First-principles data

- PbSrSe₂ (R3̄m, no. 166): DFT (LDA) E_form -1.41 eV/atom
- ScGe2SbS5, sheet, +1% biaxial strain in its plane: hybrid DFT (HSE06) (remark: doubtful) electron affinity 5.52 eV
- ordered AlSe₀.₇₅S₀.₂₅ (P3m1, no. 156), (0001)-plane biaxial strain: +1.6%: PBE+D3(BJ) a-axis lattice constant 3.743 Å, lattice parameter c 15.98 Å, ρ 3.229 g/cm³, average nearest-neighbor distance ⟨dNN⟩ 2.434 Å, shortest Se–X distance (X in the first shell) 2.456 Å, largest Se–ligand distance in the first coordination shell 2.456 Å
- Ag₂K₃Rb₃O₂ (Pmmm, no. 47): DFT (r2SCAN) (remark: doubtful: it includes the strain energy of another functional's geometry) E_form -0.62 eV/atom
- Hf₂SnBaO₆ (P4/mmm, no. 123): DFT (r2SCAN) ρ 8.324 g/cm³, average nearest-neighbor distance ⟨dNN⟩ 2.232 Å, a-axis lattice constant 4.136 Å, lattice parameter c 8.267 Å, average of the 12 shortest interatomic distances from the Sn site 2.914 Å
- rutile titania: SevenNet-0 (machine-learned potential) volume per atom 10.7 Å3/atom [lab value: volume = 10.41 Å³/atom (diffraction)]
- CaSnNCl (R3m): PET-MAD-S 1.6 (machine-learned potential) volume per atom 21.5 Å3/atom
- ordered Hf₀.₅Zr₀.₅O₂ (I4₁/a, no. 88), +1.6% [001] uniaxial strain, lateral dimensions fixed: optB88-vdW (remark: doubtful) reciprocal of the direction-averaged inverse hole effective mass 1.308 m_e